- N$_2$NbTa (space group Pc, No. 7): RPBE mean atomic volume 11.1 A^3/atom
- Ge$_4$Si(001) surface (space group C2/m, No. 12), 11.0 Å film with H-terminated surfaces: GGA-PBE ionization energy 4.77 eV
- Si$_2$Sn(100) surface (space group I$\bar{4}$m2, No. 119), 8.3 Å film with H-terminated surfaces: GGA-PBE electron affinity 3.71 eV
- rock-salt ScN (space group Fm-3m), (001) surface, 11.2 Å film: GGA-PBEsol surface energy γ 1.36 J/m2
- vanadium disilicide (VSi$_2$), (001) film, approximately 10 Å thick: LDA lattice parameter along the a axis 4.477 Å, cell length b 7.878 Å, mean nearest-neighbour (NN) spacing 2.430 Å, distance between the outermost atomic planes 8.485 Å
- gold monoiodide (AuI) (space group P4$_2$/ncm, No. 138), sheet, number of layers: 3: PBE+D3(BJ) calculated E$_g$^dir 1.667 eV
- orthorhombic platinum silicide(001) surface (space group Pnma, No. 62), 11.8-Å-thick slab: PW91 work function φ 4.76 eV [expt.: PtSi (Pnma): work function = 5.4 eV (approximate mid-value of reported values)]
- Ga$_3$Hf$_3$Ti$_2$ (space group P6$_3$/mcm, No. 193), neutral Ti monovacancy, 32-atom supercell, referenced to the pure elements: SevenNet-0 (machine-learned potential) E$_{form}$ 1.79 eV
- AlInSb$_2$(110) surface (space group I$\bar{4}$2d, No. 122), 6.7-Å-thick slab: HSE06@PBE ionization energy 5.03 eV
- CdO$_4$Zn$_3$ (space group Pm$\bar{3}$m, No. 221): GGA-PBE polycrystalline transverse sound velocity 2.805 km/s, Θ$_D$ (elastic) 418.6 K
- CsCl-type MnNi(110) surface, 10.3-Å-thick slab: r²SCAN calculated energy gap 0.00 eV [expt.: bulk MnNi (L1_0, P4/mmm): band gap = 0 eV (a metal, no gap)]
- InO$_7$ScSi$_2$ (space group C2, No. 5), substitutional Zn on the In site, on 1 of 4 sublattice sites: SevenNet-l3i5 (machine-learned potential) energy of substitution 1.74 eV
- TaWSe4 (space group P-6m2), Sc substituting for Ta, 1 in 4: PET-OMat-S (machine-learned potential) (remark: doubtful: it includes the strain energy of another functional's geometry) energy of substitution -0.59 eV
- niobium metal (Nb): GGA-PBEsol lattice parameter along the a axis 3.268 Å, density 8.841 g/cm³, mean nearest-neighbour (NN) spacing 2.830 Å, minimum interatomic distance 2.830 Å [expt.: a = 3.3 Å (body-centred cubic, 300 K, X-ray diffraction), density = 8.578 g/cm³ (bcc (A2), 293 K)]
- N$_5$Sb$_3$(001) surface (space group Cmcm, No. 63), 5.2-Å-thick slab: GGA-PBEsol surface energy γ 1.86 J/m2
- As$_5$Ga$_4$In (space group I$\bar{4}$, No. 82): PET-MAD-S 1.6+D3(BJ) (machine-learned potential) c$_{44}$ 48.76 GPa, Poisson's ratio (Voigt–Reuss–Hill average) 0.252, Vickers hardness predicted by an empirical model 5.651 GPa, polycrystalline longitudinal sound velocity 4.556 km/s, polycrystalline transverse sound velocity 2.624 km/s, Θ$_D$ (elastic) 303.0 K
- Al1 Cl6 Cs2 Na1 (space group Fm-3m, No. 225), neutral Cs vacancy (V_Cs), 30-atom supercell: r²SCAN (remark: doubtful: the moment doesn't fit the electron count, so bands are partly filled on this k-mesh) calculated width of the largest electronic gap close to E$_F$ 4.947 eV, calculated HOMO-LUMO energy gap ΔE$_{HL}$ 0.000 eV
- N$_2$ScY (space group P3m1, No. 156), substitutional Zr on the Y site (site 1 of 3), on 1 of 9 sublattice sites: LDA lattice parameter along the a axis 3.267 Å, lattice parameter c 15.96 Å, average bond length at the dopant site (6 nearest neighbors) 2.249 Å, relative change in mean atomic volume -1.036 %
- Hf$_2$Nb$_2$S$_{10}$Zr (space group Cm, No. 8): PBE+D3(BJ) lattice parameter along the a axis 30.29 Å, cell length b 3.491 Å, lattice parameter c 5.726 Å, density 5.236 g/cm³, mean nearest-neighbour (NN) spacing 2.499 Å, angle between the a and c axes of the conventional cell 90.14 °
- S$_2$Sn$_3$ (space group P2$_1$/m, No. 11), sheet, 1 monolayer: rev-vdW-DF2 calculated energy gap 0.00 eV
- B$_3$Hf$_8$NO$_4$ (space group R$\bar{3}$m, No. 166): AM05 (remark: doubtful: it includes the strain energy of another functional's geometry) formation energy referenced to the R$\bar{3}$m phases of Hf$_2$BO and Hf$_2$NO -34.09 meV atom⁻¹
- Ta2NbSi6 (space group C222): rev-vdW-DF2 density of states within about 0.2 eV of the Fermi energy 0.340 states/eV per atom
- SrGaGeH (space group P3m1): GGA-PBEsol lattice parameter along the a axis 4.198 Å, lattice parameter c 4.864 Å, density 5.168 g/cm³, mean Sr–neighbor distance (3 nearest neighbors) 2.457 Å
- CdGeO$_6$SnZn (space group R3, No. 146): GGA-PBE incompressibility 85 GPa
- GeN$_4$SiSn (space group Pm, No. 6): GLLB-SC electron band mass 0.29 m_0
- potassium niobium oxide (KNbO$_3$) (space group Pm, No. 6), neutral O monovacancy (6-fold site), simulation box of 30 atoms: GGA-PBE (remark: doubtful) total magnetic moment per cell 0.100 Bohr magnetons
- C1 Mo1 N2 Nb3 (space group I4mm, No. 107), (100) facet, 10.9 Å thick film: GGA-PBEsol density of states within about 0.2 eV of the Fermi energy 0.568 states/eV per atom
- hexagonal gallium(II) telluride, sheet, number of layers: 3: rSCAN calculated energy gap 0.80 eV [expt.: GaTe (P63/mmc): smallest direct gap = 1.45 eV (film, optical transmission)]
- Al$_3$AsPSb (space group P3m1, No. 156), neutral As antisite on the P site, simulation box of 24 atoms: PBE+D3(BJ) calculated width of the largest electronic gap close to E$_F$ 0.484 eV, calculated HOMO-LUMO energy gap ΔE$_{HL}$ 0.484 eV
- fluorite-type CoSi2 (space group Fm-3m), Ni substituting for Co, 1 in 8: MACE-MPA-0 (machine-learned potential) energy of substitution 0.15 eV
- GaInP$_2$ (space group P3m1, No. 156), neutral Ga monovacancy, simulation box of 36 atoms: r²SCAN total magnetic moment per cell 1.066 Bohr magnetons, largest local spin magnetic moment μ$_{spin}$ 0.121 Bohr magnetons
- Pb2TeS (space group P4/mmm), I substituting for Te, 1 in 8: GGA-PBE (remark: doubtful: it includes the strain energy of another functional's geometry) energy of substitution 0.19 eV